## Al2In2PAsSb2 in Cm, #8, -0.5% axial strain in the [100] direction
PBEsol results
volume: 27.6 Å³ per atom

## Ni2B in I4/mcm, at 8 GPa
r²SCAN-L results
volume: 8.4 Å³ per atom
experiment: Ni2B (I4/mcm) at ambient pressure: volume 8.82 Å³/atom (diffraction)

## PtAl4Sn in P4/mmm, #123
r²SCAN+rVV10 results
volume: 19.6 Å³ per atom

## InGaPAs in P222_1, #17
PBEsol results
volume: 23.9 Å³ per atom

## cobalt digermanide in P-62m, #189
r²SCAN+rVV10 results
volume: 13.9 Å³ per atom

## TaVMoRu in P4mm, #99, under biaxial strain of +1.5% in the (100) plane
r²SCAN+SOC results
volume: 15.4 Å³ per atom

## Ag2InGaSSe3 in P1, #1
PET-OMAD-S (machine-learned potential) results
volume: 24.8 Å³ per atom

## MgZn2Te3 in Imm2
AM05 results
volume: 30.0 Å³ per atom

## CsNdS2 in P6_3/mmc, #194
PBEsol+U results
volume: 29.9 Å³ per atom

## In6BiSbTe4 in C2/m, #12
r2SCAN results
volume: 29.8 Å³ per atom

## rutile GeO2 in P42/mnm
SOGGA11 results
volume: 9.5 Å³ per atom
experiment: volume 9.20 Å³/atom (diffraction)

## CdAt2 in P4_2/nmc, #137
rVV10 results
volume: 44.1 Å³ per atom

## BaLuO6I in P312, #149, under biaxial strain of +1% in the (0001) plane
BLYP results
volume: 18.1 Å³ per atom

## 2H-molybdenum(IV) telluride in P6_3/mmc, #194
r²SCAN+rVV10 results
volume: 25.7 Å³ per atom
experiment: volume 24.96 Å³/atom (diffraction)

## AgTlI2 in I4/mcm, #140, at 3 GPa
PBEsol results
volume: 28.9 Å³ per atom
experiment: AgTlI2 (I4/mcm) at ambient pressure: volume 33.30 Å³/atom (diffraction)

## Zn2GeO4 in I-42m
vdW-DF results
volume: 13.9 Å³ per atom
experiment: Zn2GeO4 (R-3): volume 13.41 Å³/atom (diffraction)

## SnGe5Si2 in Cmm2, #35, under biaxial strain of +3% in the (001) plane
PBEsol results
volume: 24.2 Å³ per atom

## Nb2CoRh5 in I4/mmm, #139
r2SCAN results
volume: 14.1 Å³ per atom

## ZnCdHg2SeTe3 in Pmm2
HSE06 results
volume: 32.0 Å³ per atom

## NaAgC2 in P4/mmm, #123
PET-MAD-S 1.6 (machine-learned potential) results
volume: 18.2 Å³ per atom

## PbCd2Hg2Se5 in I-4m2, #119
PBEsol results
volume: 30.4 Å³ per atom

## AsSO3F in P2_1/m, #11
r2SCAN results
volume: 15.9 Å³ per atom

## cubic magnesium dioxide, +3% axial strain in the [001] direction
WC results
volume: 9.8 Å³ per atom

## Mg2Zn3S5 in Imm2
r2SCAN results
volume: 20.8 Å³ per atom